Q: What does LDA give for cubic IrO2 (iridium oxide) [Pa-3]?
A: The DOS near E_F (about ±0.4 eV) is 0.625 states/eV per atom.

Q: What does HSE06 give for the neutral Vac_Al defect (site 2 of 4) in monoclinic TiAl7 [C2/m] (32-atom supercell)?
A: The DOS near E_F (about ±0.4 eV) is 0.397 states/eV per atom.

Task: estimate the PBEsol result for the neutral Vac_Sr defect (site 1 of 2) in trigonal Sr3ScTi2O9 [P-3m1] (30-atom cell, μ_i = μ_i(pure element)).
Answer: formation energy E_f 9.23 eV

Q: What does SCAN+rVV10 give for Hf2Ge [I4/mcm]?
A: The DOS near E_F (about ±0.4 eV) is 0.407 states/eV per atom.

Q: What does r2SCAN+D3(BJ) give for a freestanding sheet of triclinic LiInI4O12 [P-1] (2L)?
A: The calculated smallest direct gap is 3.794 eV.
In the lab, bulk LiInI4O12 (P-1) shows a band gap of 4.27 eV (optical diffuse reflectance).

Q: What does WC give for a (11-20) slab of rhombohedral KAsF6 (potassium hexafluoroarsenate) [R-3m] (slab thickness = 3.7 Å)?
A: The surface energy σ is 0.10 J/m².

Q: What does r2SCAN+D3(BJ) give for AlIn3Br12 [C2]?
A: The harmonic mean of the directional hole effective masses is 1.625 m_0 and the ΔE_mix vs. C2/m InBr3 and C2/m AlBr3 is 4.846 meV per atom.

Q: What does r2SCAN give for Sr3CaPt2Pd [R3m]?
A: The atomic volume is 27.3 A^3/atom.

Task: estimate the optB88-vdW result for a (10-10) slab of trigonal Ca2Cu4SiGe [P-3m1] (slab thickness = 3.5 Å) (remark: doubtful).
Answer: work function 3.66 eV

Q: What does PBEsol give for the neutral Vac_Pt defect (4-fold site) in tetragonal CaPt2AlSi [P4/nmm] (30-atom cell, μ_i = μ_i(pure element))?
A: The formation energy E_f is 1.94 eV.

Task: estimate the PBEsol+SOC result for a (100)-oriented film of YZrAs (roughly 8 angstroms thick, using the ordered phase's crystallographic axes).
Answer: DOS near E_F (about ±0.2 eV) 1.213 states/eV per atom

Q: What does r2SCAN give for tetragonal Bi8O8Te3S [P4/mmm]?
A: The ΔE_mix vs. Pnnm Bi2O2S and Pnnm Bi2O2Te is 12.97 meV per atom.

Q: What does r2SCAN give for a neutral In-on-Y antisite in YSc2InN4 [P2/m] (32-atom cell)?
A: The average displacement of first-nearest-neighbor atoms away from the defect site is -0.017 Å and the maximum displacement of a host atom from its unrelaxed position is 0.047 Å.

Q: What does PBEsol give for monoclinic CsTl3K4S4 [Pm]?
A: The electron band mass is 0.67 m_0.

Task: estimate the HSE06 result for the As_Te defect (site 2 of 3) in orthorhombic Zn3SeTe2 [Pmm2] (1/8 substitution).
Answer: calculated largest energy gap near the Fermi level 1.560 eV and calculated highest occupied to lowest unoccupied eigenvalue gap 0.000 eV

Q: What does PBEsol give for a (001) film of MnBiSe2Br (about 13 Å thick, with In for the outermost Bi)?
A: The work function is 4.76 eV.

Task: estimate the PBEsol result for the (11-20) surface of Co2Pt2Ni3 [R-3m] (3.9 Å film).
Answer: calculated E_g 0.00 eV

Q: What does HSE06 give for a (010) slab of monoclinic Cd2SeTe [Cm] (slab thickness = 4.5 Å)?
A: The calculated E_g is 2.99 eV.

Task: estimate the PBEsol result for tetragonal HfNb2Si2 [P4/mbm].
Answer: atomic volume 16.1 A^3/atom

Task: estimate the GW (G₀W₀@r2SCAN) result for In2CrO6 [I-42m].
Answer: median energy of optical transitions 7.342 eV

Task: estimate the WC result for a (101) slab of tetragonal NbRh5In4 [P4/mmm] (slab thickness = 11.9 Å).
Answer: work function 3.79 eV

Task: estimate the HSE06 result for the Mg_Sb defect (5-fold site) in a sheet of InSb2S4F (1/8 substitution) (remark: doubtful).
Answer: CBM depth below vacuum 5.74 eV

Task: estimate the HSE06 result for triclinic Ca4Bi4O8IBr2Cl [P1].
Answer: calculated E_g 4.26 eV

Q: What does PBEsol give for a (101) slab of tetragonal Co3PdNi2 [P4/mmm] (slab thickness = 7.3 Å)?
A: The mean nearest-neighbor separation is 2.375 Å, the geometric slab thickness excluding atomic radii is 6.160 Å and the minimum distance between any two atoms is 2.299 Å.